Computed values

When HfW₂Sn (space group No. 11) is calculated with r²SCAN, the volume is 18.7 Å³ per atom.
When C₉H₉ClN₂O₂ (space group No. 2) is calculated with SevenNet-0+D3(BJ) (machine-learned potential), the volume is 9.6 Å³ per atom. As measured, C9H9ClN2O2 (P-1) has a volume of 10.20 Å³/atom (298 K, diffraction).
We ran PBEsol on V₃Co₄Ge₄ (space group No. 71) and found that its volume is 12.8 Å³ per atom.
We ran SOGGA on Zr4Ti4Ag3Au (space group I4mm) and found that its volume is 18.3 Å³ per atom.
When cubic tungsten trioxide is calculated with PET-OMat-S (machine-learned potential), the volume is 14.3 Å³ per atom. When WO3 (P21/c) is measured, the volume is 13.24 Å³/atom (diffraction).
We ran PBEsol on Ir₃Si (space group No. 140) ((001) plane strained biaxially by +3%) and found that its volume is 14.1 Å³ per atom.
We ran PBEsol on 21H-silicon carbide (space group No. 156) ((0001) plane strained biaxially by -1%) and found that its volume is 10.2 Å³ per atom. In experiments on unstrained SiC (R3m), the volume is 10.35 Å³/atom (diffraction).
When ordered Mg₀.₂Cd₀.₄Zn₀.₄O (space group No. 119) ((001) plane strained biaxially by +0.8%) is calculated with r²SCAN, the volume is 13.6 Å³ per atom.
When MnPt₂Al (space group No. 65) is calculated with PET-OMat-S (machine-learned potential) (remark: not the ground state), the volume is 14.8 Å³ per atom.
When α-germanium selenide (space group No. 62) (+0.75% strain applied along the [010] axis) is calculated with r²SCAN+rVV10, the volume is 23.7 Å³ per atom. When unstrained GeSe (Pnma) is measured, the volume is 22.57 Å³/atom (diffraction).
When Ga₄Al₂As₃Sb₃ (space group No. 156) is calculated with PBEsol, the volume is 25.8 Å³ per atom.
We ran HSE06 on ordered Sr₀.₅Ca₁.₅RhAgN (space group No. 69) and found that its volume is 20.2 Å³ per atom.